Computed values

SbB₂As₃ in #187; PET-OMat-S (machine-learned potential) (remark: doubtful: it includes the strain energy of another functional's geometry); ΔHf: 0.43 eV atom⁻¹
Ru2Pt in P-62m; PET-OMat-S (machine-learned potential); cell volume per atom: 14.4 Å3/atom
Sn2Si3 in Cm, +1% biaxial strain in the (001) plane; SevenNet-0 (machine-learned potential); cell volume per atom: 26.1 Å3/atom
Pb₃Cd₃STe₅ in #47; WC (remark: doubtful: it includes the strain energy of another functional's geometry); ΔHf: -0.29 eV atom⁻¹
YbSi (ytterbium silicide) in #63, +1.6% uniaxial strain along [100]; PBEsol; stress along the uniaxial loading direction (positive for tension): 1.362 GPa
gamma-Si₃N₄; WC; calculated Eg^dir: 3.247 eV; vs experiment: band gap = 4.8 eV (cubic spinel, powder, soft X-ray absorption and emission spectroscopy)
W-Mo compound W₇Mo in #115, +2% uniaxial strain along [110]; GFN1-xTB (tight binding); elastic strain energy: 3.169 meV atom⁻¹; stress along the uniaxial loading direction (positive for tension): 2.685 GPa
GaAlBN₃ in #164; rVV10; mh* (harmonic average over directions): 0.504 m_0
CaIrO3 in Cmcm, at 8 GPa; PBEsol (remark: doubtful); net spin moment: 0.10 μB per atom; vs experiment: CaIrO3 (Cmcm) at ambient pressure: saturation moment per atom = 0.008 μB (polycrystal, 5 K, SQUID magnetometry)
WTiSi₂ (tungsten titanium silicide) in #25, -1% biaxial strain in the (001) plane; PBEsol; density of states within about 0.2 eV of the Fermi energy: 0.418 states/eV per atom; average Fermi velocity: 5.787 10⁵ m/s; elastic strain energy: 3.424 meV atom⁻¹; ⟨σ∥⟩ (tension positive): -3.333 GPa
LiSi (lithium silicide) in #227; SevenNet-l3i5 (machine-learned potential); softest optical mode frequency at q = 0 (negative if unstable): -141.8 cm^-1
Sn₄S₅Se₃ in #156, +2% biaxial strain in the (0001) plane; LDA; elastic strain energy: 7.864 meV atom⁻¹; ⟨σ∥⟩ (tension positive): 2.679 GPa